Computed values

Compound & Space group & Method & Calculated band gap E$_{g}$ [eV] & measured \\
\hline
MgLiKSiTe$_{4}$ & I$\bar{4}$ & HSE & 2.14 & - \\
Ga$_{3}$Fe$_{20}$B$_{6}$ & Fm$\bar{3}$m & r²SCAN & 0.00 & - \\
Zn$_{15}$MnGe$_{16}$As$_{24}$P$_{8}$ & P1 & r²SCAN & 0.91 & - \\
Sr3V2O8 & R-3m & DD-RSH-CAM with spin-orbit coupling & 7.15 & band gap = 3.45 eV (powder, 295 K, UV-visible diffuse reflectance) \\